compound; space group; system; theory; remark; result; expt.
(101̄0) Hf₃C₂N surface; P3̄m1; film thickness 11.2 Å; HSE; doubtful: it includes the strain energy of another functional's geometry; γ_surf 4.21 J m⁻²; -
(100) In₅PAs₄ surface; Imm2; film thickness 4.3 Å; HSE; -; γ_surf 0.45 J m⁻²; -
MoPd8; I4/mmm; (100) surface, 8.2 Å film; TM; doubtful: it includes the strain energy of another functional's geometry; γ_surf 2.30 J m⁻²; -
NiBiO4; I41md; (110) surface, 4.7 Å film; HISS; -; magnetic moment 0.17 μB per atom; -
La₂AgSn₂; -; thin film exposing the (100) face, thickness ≈ 8 Å, indices referred to the ordered cell, Y substituted for the outermost La; HSE; -; vacuum work function 3.23 eV; -
(110) Cs₂HfCl₄Br₂ surface; C2/m; film thickness 12.7 Å; HSE; -; "mean nearest-neighbour (NN) spacing 2.746 angstrom; height difference between the highest and lowest nuclei in the film 10.48 angstrom; closest atom–atom distance 2.431 angstrom"; -
alpha-TeO2; P41212; -; r²SCAN; -; mean atomic volume 15.1 Å3/atom; volume = 14.66 Å³/atom (diffraction)
Mn₂FeCo; -; thin film exposing the (112̄0) face, ~7 Å thick, outermost Mn replaced by Ni; DFT-LDA; doubtful; "mean density of states in a window of roughly ±0.2 eV centred on E_F 1.467 states/eV per atom; spin polarization P close to the Fermi level -7.84 %; max. atomic spin moment m_s 2.809 μ_B"; -
ScIn₃C₂S₂; R3̄m; -; PET-OMat-S (machine-learned potential); -; θ_D from elastic constants 408.7 K; -
(112̄0) YScAu₂Ge₂ surface; P3m1; film thickness 4.4 Å; HSE; doubtful; EA 4.04 eV; -
Ba₃Ca; -; thin film exposing the (110) face, ~14 Å thick, outermost Ba replaced by La; vdW-DF3-opt1; -; vacuum work function 2.98 eV; -
BeHfSi; P6₃/mmc; -; GGA-PBEsol; -; mean atomic volume 13.8 Å3/atom; -
Mn5Si3-type Zr5Si3; P63/mcm; Sn substituting for Si, 1 in 12; GGA-PBEsol; -; substitutional energy 0.95 eV; -
Zr₃In₂Al; P4/mmm; Zn on the Al site, sublattice concentration 1/4; N12; -; mean density of states in a window of roughly ±0.4 eV centred on E_F 0.719 states/eV per atom; -
MgCd₂Zn₃O₆; Pm; Cu on the Cd site (site 1 of 2), sublattice concentration 1/4; GGA-PBEsol; -; substitutional energy 1.36 eV; -
YPd2Au8; -; (100) film, about 7 Å thick (on the ordered crystal's own axes), with Ag for the outermost Au; MVS; -; vacuum work function 4.36 eV; -
CdZn3S2Se2; Cm; (010) surface, 4.0 Å film; HSE; -; computed band gap E_g 3.43 eV; -
Sr₃Sn₄Sb; I4/mcm; neutral Sb-on-Sn antisite defect, 32-atom supercell, elemental reference states; GGA-PBEsol; -; E_form -0.27 eV; -
(001) MnCoGe surface; Pnma; film thickness 14.0 Å; HSE; -; vacuum work function 4.40 eV; -
(101) NiAlNO surface; P4/nmm; film thickness 6.3 Å; DFT-LDA; doubtful: it includes the strain energy of another functional's geometry; γ_surf 0.93 J m⁻²; -
WMn₂; Fd3̄m; Fe on the Mn site, sublattice concentration 1/16; PET-OMat-S (machine-learned potential); -; substitutional energy 0.16 eV; -
CaH₂O₂; P3̄m1; neutral vacancy on the H sublattice, 45-atom supercell, elemental reference states; r²SCAN+D3(BJ); -; E_form 3.04 eV; -
Pt₂Se₃Te; P2₁/m; -; r²SCAN; -; mean density of states in a window of roughly ±0.4 eV centred on E_F 0.293 states/eV per atom; -
Hf₂CSe; R3m; -; HSE; -; mean density of states in a window of roughly ±0.4 eV centred on E_F 0.140 states/eV per atom; -